Crystal & Space group & Case & Method & Result & observed \\
\hline
CaScHf3N5 & C2/m & - & r2SCAN meta-GGA & density ρ 9.51 g/cc; energy above the lowest-energy combination of other phases 0 meV/atom; cohesive energy E_c 6.88 eV atom⁻¹; total density of states (TDOS) at E_F 0.18 per eV per atom & - \\
La3Bi5O12 & P-1 & - & r2SCAN+U & modulus of rigidity (G) 28 GPa; Young's modulus E 72 GPa & - \\
kesterite Cu2ZnGeS4 & I-4 & - & r2SCANh & mean atomic volume 18.5 Å³ per atom & - \\
Ga3O4F & Pnnm, orthorhombic & - & HSE06 hybrid DFT & theoretical E_g (direct) 4.90 eV; theoretical fundamental gap including spin–orbit effects 4.81 eV & - \\
Ag2TiTeO6 & R3 & - & HSE06 hybrid DFT & theoretical band gap 2.45 eV & - \\
alpha-eucryptite (LiAlSiO4) & R3 & - & HSE06 hybrid DFT & theoretical band gap 7.04 eV & - \\
BeHfN2 & P3m1 & - & a learned potential, on a structure that the potential relaxed and DFT didn't & equilibrium volume V_0 from ML force field relaxation only (no DFT relaxation) 10.38 Å³ per atom; formation energy from a machine-learning potential on its own relaxed structure without DFT relaxation -1.391 eV atom⁻¹; machine-learned force field energy above the hull of competing phases (MLFF-optimised geometry, not optimised by DFT) 163 meV/atom & - \\
TlCa23Zr3TaO32 & Fmm2, orthorhombic & - & r2SCAN0 & mean atomic volume 14.5 Å³ per atom & - \\
Ba3Sc2Cu6Ga2O5 & Pmm2, orthorhombic & - & r2SCAN meta-GGA & heat of formation -1.78 eV atom⁻¹ & - \\
Sc2Cr3O12 & Pbcn, orthorhombic & - & r2SCAN+rVV10 & magnetic moment 0.00 Bohr magnetons per atom & - \\
AgRhS2 & P3m1 & - & r2SCAN+rVV10 & magnetic moment 0.00 Bohr magnetons per atom & - \\
CsLiScIn3 & P4/nmm, tetragonal & - & r2SCAN+rVV10 & bulk modulus 9 GPa & - \\
BaNi2Pt6HgSi8 & P1, triclinic & - & GGA-PBEsol & mean atomic volume 17.1 Å³ per atom & - \\
CdGa7Al7PbAs16 & C2, monoclinic & - & HSE06 hybrid DFT & heat of formation -0.45 eV atom⁻¹ & - \\
Ca2MnO4 & Pbam, orthorhombic & (111) face & r2SCAN meta-GGA & ionization potential 3.63 eV & - \\
Er2Mg2Ru & I4/mmm, tetragonal & - & r2SCAN meta-GGA & bulk modulus 57 GPa & - \\
half-Heusler ScAuSn & F-43m & - & r2SCANh & heat of formation -0.88 eV atom⁻¹ & - \\
NiSi & P6_3/mmc, hexagonal & no spin & r2SCAN meta-GGA & mean atomic volume 12.5 Å³ per atom & NiSi (Pnma): volume = 12.10 Å³/atom (diffraction) \\
Ac2O3 & P2_1/m, monoclinic & (101) face & r2SCAN+rVV10 & ionization potential 4.87 eV & - \\
Ni2SeS & R3m & - & r2SCAN meta-GGA & modulus of rigidity (G) 57 GPa; Young's modulus E 136 GPa & - \\
Cd12As7Te2 & C2/m & - & r2SCAN meta-GGA & mean atomic volume 27.8 Å³ per atom & - \\
Mg2PtO4 & Imma & - & r2SCAN meta-GGA & density ρ 6.62 g/cc; energy above the lowest-energy combination of other phases 11 meV/atom; cohesive energy E_c 4.91 eV atom⁻¹ & - \\
VBO4 & P3_121, trigonal & - & r2SCAN+U & bulk modulus 37 GPa & - \\
CaPdCu4 & F-43m & (110) surface & r2SCAN meta-GGA & γ_surf 1.35 J/m2 & - \\